Computed values

We ran DFT (LDA) on Cu2HgGeS2Te2(110) surface (Fmm2) (d_slab = 11.6 Å) and found that its valence band maximum below the vacuum level is 5.36 eV.

We ran DFT-r2SCAN on neutral Al on the Si site in Ca4Al3Si (Pmm2) (periodic cell with 32 atoms) and found that its DOS near E_F (about ±0.4 eV) is 0.571 states/eV per atom.

We ran DFT-PBEsol on a neutral missing Al atom (next to 6 Al, 4 Ni and 4 Pt) in Pt2Ni3CuAl6 (Amm2) (24-atom host supercell, chemical potentials taken from the elemental phases) and found that its E_f is 2.03 eV.

We ran r²SCAN+D4 on K2HSBr (P21/m) and found that its volume is 27.9 Å³/atom.

When the (010) surface of CdGePAs (Cc) (8.2 Å film) is calculated with DFT-HSE06, the calculated energy band gap is 1.35 eV.

We ran DFT-r2SCAN on a neutral missing O atom (site 8 of 10) in Li6CuB4O10 (P1) (periodic cell with 42 atoms) (remark: doubtful) and found that its M_tot per cell is 2 Bohr magnetons.

When a neutral missing As atom (3-fold site) in YHfCoAs2 (P63mc) (periodic cell with 30 atoms) is calculated with DFT-PBEsol, the calculated occupied-unoccupied gap is 0.000 eV.

We ran DFT-PBEsol on a neutral missing K atom (6-fold site) in K2AsHF6 (P1) (periodic cell with 30 atoms) and found that its M_tot per cell is 1 Bohr magnetons and its maximum spin magnetic moment on a single atom is 0.208 Bohr magnetons.

When a neutral Mg interstitial in MgLa2Au3Ga4 (P-4m2) (30-atom cell, from the pure elements) is calculated with r²SCAN+SOC (remark: doubtful: it includes the strain energy of another functional's geometry), the E_f is 1.99 eV.

We ran PET-MAD-S 1.6 (machine-learned potential) on Ca3YZr2N6 (C2/m) and found that its bulk modulus K is 144 GPa.

We ran DFT-HSE06 on BaZn2AlGe (I4mm) and found that its calculated energy band gap is 0.00 eV.

We ran DFT-HSE06 on Ta6Nb(100) surface (C2/m) (d_slab = 15.4 Å) (remark: doubtful: it includes the strain energy of another functional's geometry) and found that its surface formation energy is 2.72 J/m².

When HfZrTi2Mn2Ru2 (P-4m2) is calculated with DFT-r2SCAN (remark: doubtful), the DOS near E_F (about ±0.4 eV) is 0.732 states/eV per atom, the spin polarization around the Fermi energy is -63.23 %, the maximum spin magnetic moment on a single atom is 1.790 Bohr magnetons, the orbital part of the moment on the most strongly magnetic element is 0.022 Bohr magnetons and the mixing energy relative to ZrTiMnRu and HfTiMnRu in the F-43m structure is 1.083 meV/atom.

When Bi replacing Zr in Pb3Zr2TiO9 (Cm) (1 of 6 replaced) is calculated with r²SCAN+rVV10, the M_tot per cell is 1 Bohr magnetons and the maximum spin magnetic moment on a single atom is 0.172 Bohr magnetons.

We ran WC on MoRu6(001) surface (C2/m) (d_slab = 11.9 Å) and found that its DOS near E_F (about ±0.2 eV) is 1.180 states/eV per atom.

We ran DFT-HSE06 on InGaAl2P4 (Pmm2) and found that its calculated largest gap near E_F is 2.202 eV and its calculated occupied-unoccupied gap is 2.202 eV.

When Ta2WAl(110) surface (P4/mmm) (d_slab = 9.4 Å) is calculated with DFT-PBEsol, the surface formation energy is 2.36 J/m².

We ran MACE-MPA-0 (machine-learned potential) on a neutral Ge vacancy (site 2 of 5) in Ge5Si (P21) (24-atom cell, Si-rich) and found that its E_f is 2.47 eV.

We ran DFT-PBEsol on cassiterite (SnO2) and found that its volume is 12.2 Å³/atom. As measured, it has a volume of 11.92 Å³/atom (diffraction).

We ran DFT-r2SCAN on ZrTi4Mn(010) surface (C2/m) (d_slab = 8.9 Å) and found that its DOS near E_F (about ±0.2 eV) is 1.243 states/eV per atom.

When Ge substituting for In (site 4 of 8) in In4TeSe2S (Pm) (1 in 16) is calculated with HSE06+D3(BJ), the calculated occupied-unoccupied gap is 0.000 eV.

When a neutral missing Pd atom in MnPt4PdAs (P4/mmm) (28-atom host supercell, chemical potentials taken from the elemental phases) is calculated with PET-OMat-S (machine-learned potential), the E_f is 1.44 eV.

We ran DFT-r2SCAN on Hf3PtCu2Zn3 (P-62m) and found that its heat of formation is -0.42 eV/atom.

We ran DFT-r2SCAN on ordered PbS0.75Se0.25(010) surface (P21/m) (d_slab = 10.5 Å) and found that its EA is 3.68 eV.